Simulation summary

| Formula | Symmetry | System | Theory | Remark | Result | expt. |
|---|---|---|---|---|---|---|
| Ge1 Si1 | No. 8 | neutral silicon-site vacancy (site 2 of 6), 36-atom host supercell, Ge-rich regime | MACE-MPA-0 (machine-learned potential) | - | defect formation enthalpy ΔHf 2.15 eV | - |
| Ca1 Cd1 Zn1 | No. 46 | - | PBE | - | volume per atom 24.0 Å^3/atom | - |
| Co1 Ni1 Si2 | No. 4 | (001) face, 13.3-Å-thick slab | PBEsol | - | average distance from each atom to its closest neighbor 2.303 Å; separation of the film's two opposite outermost atomic planes 11.87 Å; shortest interatomic distance d_min 2.266 Å | - |
| TiVCN | P4/mmm | (110) surface, 6.2 Å film | r²SCAN+rVV10 | doubtful: it includes the strain energy of another functional's geometry | surface energy γ 1.82 J/m² | - |
| Ba4 N1 P3 Pd8 Sb4 | No. 107 | - | PET-OMat-S (machine-learned potential) | doubtful: it relaxed to a cell whose proportions differ from the given one's by over 8% | E_form -0.58 eV/atom | - |
| Ga2 In3 P5 | No. 44 | - | LDA | - | CBM effective mass 0.06 m_e | - |
| Al2 Ga3 Sb5 | No. 44 | (100) face, 4.3-Å-thick slab | PET-OMAD-S (machine-learned potential) | - | surface energy γ 0.49 J/m² | - |
| Ag1 K1 O2 | No. 63 | - | HSE06 | - | computed energy gap between occupied and unoccupied states 2.656 eV | - |
| Br2 Ga1 Ni1 S2 | No. 25 | 2D sheet, 1 monolayer | HSE06 | doubtful | magnetization M 0.08 Bohr magnetons per atom | - |
| 1T-NiTe2 | P-3m1 | (10-10) surface, 10.0 Å film | PET-OMat-S (machine-learned potential) | - | surface energy γ 0.38 J/m² | - |
| Co1 Rh1 | - | (001)-cut slab, ~8 Å slab cut parallel to the {10-11} planes of the hexagonal parent structure | PBEsol | - | work function 4.91 eV | - |
| Ta | Im-3m | (001) surface, 6.6 Å film | PBE | - | work function 3.87 eV | work function = 4.15 eV (single crystal, (001) face) |
| t-Te | - | (0001) face, 9.9-Å-thick slab | PBEsol | - | work function 4.51 eV | Te (P3121): work function = 4.95 eV |
| Si1 Sn1 | No. 186 | (101̄0) face, film thickness: 7.3 Å, termination: H | HSE06@PBE | - | computed min. direct gap 1.561 eV | - |
| Hg2 S1 Se1 | No. 8 | (010) face, 10.6-Å-thick slab | PBE | - | computed min. direct gap 0.753 eV | - |
| delafossite InCuO₂ | - | - | PBE | - | E_form -1.11 eV/atom | - |
| B1 C1 V2 | No. 123 | (110) face, 6.3-Å-thick slab | LDA | - | work function 4.93 eV | - |
| F1 Li1 | - | zinc substituting for lithium, 1 of 27 replaced | r2SCAN | - | total magnetization of the cell 1 μB; maximum local spin moment 0.230 μB | - |
| Lu1 Ni2 Si2 | No. 139 | neutral antisite lutetium on the nickel sublattice, 25-atom supercell at -1% equibiaxial strain parallel to (001), pure elements as reservoirs | PBEsol | - | defect formation enthalpy ΔHf 2.79 eV | - |
| SnPbGe2Se3S | Cm | - | optB86b-vdW | doubtful: it includes the strain energy of another functional's geometry | mixing enthalpy with respect to Pm SnPbGe₂Se₄ and Pm SnPbGe₂S₄ 11.53 meV/atom | - |
| alpha-TiO | C2/m | (010) surface, 6.2 Å film | PBEsol | - | surface energy γ 1.36 J/m² | - |
| MgCu4Sn | F-43m | - | r2SCAN | - | cell length a 6.990 Å | a = 7.042 Å |
| PbSi2Ge3 | Imm2 | - | AM05 | doubtful: it includes the strain energy of another functional's geometry | E_form 0.14 eV/atom | - |
| Si1 Sn3 | No. 115 | - | PBE | - | volume per atom 32.1 Å^3/atom | - |